Task: estimate the r2SCAN result for Sr2UO5 (P21/c).
Answer: net spin moment 0.00 μB per atom

Q: What does r2SCAN give for BaPb2V2O8 (R-3m)?
A: The net spin moment is 0.00 μB per atom.

Q: What does r2SCAN give for Sc2TcAg (P4/mmm)?
A: The V/N is 18.4 Å³ per atom.

Task: estimate the HSE06 result for InTe (R3m).
Answer: theoretical band-gap energy 1.38 eV
As measured, InTe (tetragonal TlSe-type, I4/mcm) has a band gap of 0.4 eV (77 K, scanning tunnelling spectroscopy).

Q: What does r2SCAN+rVV10 give for Sr3Ag4Te (R-3m)?
A: The ωp (maximum over directions) is 4.51 eV and the largest minus smallest principal plasma frequency is 3.98 eV.

Task: estimate the PET-OMAD, anharmonic (SCPH), static frequency at 300 K (on a structure that the potential relaxed and DFT didn't) result for KF3 (R-3m) (temperature: 300).
Answer: static ω(Γ) of the lowest optical branch at room temperature (SCPH, MLIP) 62 1/cm

Task: estimate the r2SCAN result for LiSi8 (R3m).
Answer: highest Γ-point phonon frequency without LO–TO splitting 492 1/cm, wavenumber of the softest optical phonon 98 1/cm and rms vibrational wavenumber 333 1/cm

Q: What does r2SCAN give for CsMnTe2 (I-4m2)?
A: The V/N is 38.0 Å³ per atom.

Task: estimate the r2SCAN result for AgCuSe2 (P-4m2).
Answer: formation energy per atom -0.07 eV atom⁻¹

Q: What does r2SCAN give for Sc4Ni3 (I4/mmm)?
A: The rms group velocity of electrons at the Fermi energy is 4.47 10⁵ m/s and the ωp,mid/ωp,min is 1.0.

Q: What does r2SCAN give for CaMgIn6 (P4/mmm)?
A: The formation energy per atom is -0.24 eV atom⁻¹.

Task: estimate the r2SCAN+rVV10 result for RbLuS2 (R-3m) (remark: without LO-TO splitting).
Answer: highest optical phonon frequency at Γ 290 1/cm

Task: estimate the r2SCAN, of the electrons alone, at long wavelengths result for Lu2AgCuTe4 (P3m1).
Answer: refractive index anisotropy (Δn) 0.075 and index of refraction 3.098

Q: What does a learned potential, at 300 K with vibrations, on a structure that the potential relaxed and DFT didn't give for Zr5CoPb3 (P63/mcm)?
A: The V(300 K) from an ML potential including phonons is 21.38 Å³ per atom.

Q: What does r2SCAN+rVV10 give for Ta2AlC MAX phase (P63/mmc)?
A: The net spin moment is 0.00 μB per atom.

Q: What does PBEsol give for BiSbTe2 (P3m1)?
A: The net spin moment is 0.00 μB per atom.